Simulation summary

r2SCAN predicts that HfZrTiNi$_{3}$PdAs$_{4}$ (No. 6) has a Zr NQCC (absolute value) of 24.0 MHz, a Zr NQR frequency ν$_{NQR}$ (highest line) of 6.45 MHz, a zz component of the Ti electric-field-gradient tensor in its principal axis system of -2.43 ×10²¹ V/m², a quadrupole asymmetry parameter for titanium of 0.67, a Ti NQCC (absolute value) of 14.5 MHz and a Ti NQR frequency ν$_{NQR}$ (highest line) of 2.96 MHz.
r2SCAN predicts that Sc$_{4}$SiS$_{2}$ (No. 63) has an average Bader volume of Sc of 12.8 Å3, an average Bader volume of Si of 33.6 Å3 and an average Bader volume of S of 25.0 Å3.
r2SCAN gives K2NbF7 (P21/c) a stiffness coefficient c$_{11}$ of 38.6 GPa, a stiffness coefficient c$_{12}$ of 21.1 GPa, a stiffness coefficient c$_{13}$ of 20.9 GPa, a stiffness coefficient c$_{22}$ of 48.1 GPa, a stiffness coefficient c$_{23}$ of 18.2 GPa and a stiffness coefficient c$_{33}$ of 41.8 GPa.
r2SCAN+rVV10 predicts that La$_{6}$GeP$_{2}$Se$_{3}$ (No. 12) has a volume-normalized absorption cross section of a small nanosphere in water (400–700 nm) of 11 μm²/μm³ and a volume-normalized absorption cross section of a small nanosphere in water (700–1350 nm) of 13 μm²/μm³.
When Ba3MnSb2O9 (C2/c) is measured, the ordered moment is 4.08 μB (for Mn, 2.3 K, powder neutron diffraction). r2SCAN+U predicts that Ba3MnSb2O9 (P-3m1) has a maximum integrated spin magnetization within an atomic sphere of 4.20 Bohr magnetons.
r2SCAN predicts that Sr$_{2}$Au$_{5}$Ge$_{3}$ (No. 72) has a zz component of the Sr electric-field-gradient tensor in its principal axis system of 0.61 ×10²¹ V/m², a quadrupole asymmetry parameter for strontium of 0.33, a Sr NQCC (absolute value) of 4.52 MHz and a Sr NQR frequency ν$_{NQR}$ (highest line) of 0.746 MHz.
r2SCAN predicts that ZrTi$_{2}$Ni (No. 63) has an imaginary part of the interband dielectric function at 0.5 eV of 40, an imaginary part of the interband dielectric function at 0.75 eV of 40, an imaginary part of the interband dielectric function at 1 eV of 41, an imaginary part of the interband dielectric function at 1.25 eV of 39, an imaginary part of the interband dielectric function at 1.5 eV of 34 and an imaginary part of the interband dielectric function at 2 eV of 27.
r2SCAN predicts that CrB-type YbSi has a stiffness coefficient c$_{44}$ of 41.9 GPa, a stiffness coefficient c$_{55}$ of 76.3 GPa and a stiffness coefficient c$_{66}$ of 42.8 GPa.
r2SCAN predicts that ScAuSi (P21/m) has a resistivity–mean free path product along the worst axis of 119 ×10⁻¹⁶ Ω m².
r2SCAN predicts that Sc5In3 (Cmmm) has a V/N of 23.0 Å3/atom.
r2SCAN gives V$_{3}$W (No. 71) a zz component of the W electric-field-gradient tensor in its principal axis system of 4.31 ×10²¹ V/m² and a quadrupole asymmetry parameter for tungsten of 0.90.
r2SCAN gives PdP2O6 (Pmna) an average Pd Bader charge of 1.07 e, an average P Bader charge of 3.87 e and an average O Bader charge of -1.47 e.
r2SCAN+U gives Co$_{2}$In$_{2}$O$_{7}$ (No. 141) a zz component of the Co electric-field-gradient tensor in its principal axis system of 14.8 ×10²¹ V/m², a quadrupole asymmetry parameter for cobalt of 0.62, a Co NQCC (absolute value) of 150 MHz, a Co NQR frequency ν$_{NQR}$ (highest line) of 30.9 MHz, a zz component of the In electric-field-gradient tensor in its principal axis system of -12.3 ×10²¹ V/m² and a quadrupole asymmetry parameter for indium of 0.32.
r2SCAN shifted to the HSE06 gap with spin–orbit coupling predicts that HgCd$_{2}$Te$_{3}$ (No. 36) has a long-wavelength refractive index of 2.92, an ε$_{∞}$ of 8.51, an optical constant n at 589 nm of 3.25, an optical anisotropy Δn in the long-wavelength limit of 0.015, a 589 nm birefringence of 0.096 and a threshold energy for direct absorption of 1 per micrometer of 0.80 eV.
In experiments on RuAsP (loellingite, Pnnm), the density is 7.41 g/cm³ (298 K). r2SCAN predicts that RuAsP (No. 31) has a ΔE$_{hull}$ of 6 meV per atom, a cohesive energy per atom of 4.75 eV/atom and a density ρ of 7.30 g/cm^3.
r2SCAN with spin–orbit coupling gives SrHf$_{2}$F$_{10}$ (No. 15) a hole-band spin splitting of 0.00 meV, a valence-band spin-splitting coefficient α of 0.00 eV Å, a conduction-electron spin splitting of 0.00 meV and a coefficient α of the linear-in-k spin splitting in the conduction band of 0.00 eV Å.